{"compound": "Al2EuPd", "space_group": "Cmcm, #63", "method": "r²SCAN", "formation energy per atom [eV/atom]": -0.70}
{"compound": "Cs3Fe2O30W9", "space_group": "Cm, #8", "method": "r²SCAN+U", "calculated density [g/cm³]": 6.53, "energy relative to competing phases [meV/atom]": 49}
{"compound": "AgI6LuRb2", "space_group": "Fm-3m, #225", "method": "HSE06", "theoretical minimum direct band gap [eV]": 3.22, "calculated density [g/cm³]": 4.66, "energy relative to competing phases [meV/atom]": 45}
{"compound": "CuF6La", "space_group": "R-3m, #166", "method": "r²SCAN", "mean atomic volume [Å^3/atom]": 12.0}
{"compound": "BaCs2SnTe4", "space_group": "I-42m, #121", "method": "r²SCAN", "calculated density [g/cm³]": 4.81, "energy relative to competing phases [meV/atom]": 35, "E_coh [eV/atom]": 3.13}
{"compound": "InKPt2S6", "space_group": "C2/m, #12", "method": "r²SCAN", "net magnetization [μB per atom]": 0.00}
{"compound": "NiO6Sr2Ta", "space_group": "I4/m, #87", "system": "double counting: following, kelvin: 600", "method": "PBEsol+DMFT at 600 K", "proportion of states on the magnetic ions at that gap's poorer edge [%]": 0.0}
{"compound": "ordered BiI1.5Cl1.5", "space_group": "C2/c, #15", "method": "LDA", "net magnetization [μB per atom]": 0.00}
{"compound": "Ba2BeGe3", "space_group": "P6/mmm, #191", "method": "r²SCAN+rVV10", "mean atomic volume [Å^3/atom]": 25.4}
{"compound": "C3Ca3S", "space_group": "Cm, #8", "method": "r²SCAN", "formation energy per atom [eV/atom]": -0.82}
{"compound": "AgCl3Cs", "space_group": "I4/mmm, #139", "method": "r²SCAN", "mean atomic volume [Å^3/atom]": 27.8, "measured": "volume = 28.23 Å³/atom (diffraction)"}
{"compound": "FeO6OsSr2", "space_group": "I4/m, #87", "method": "r²SCAN", "calculated density [g/cm³]": 7.07, "energy relative to competing phases [meV/atom]": -69, "E_coh [eV/atom]": 5.58}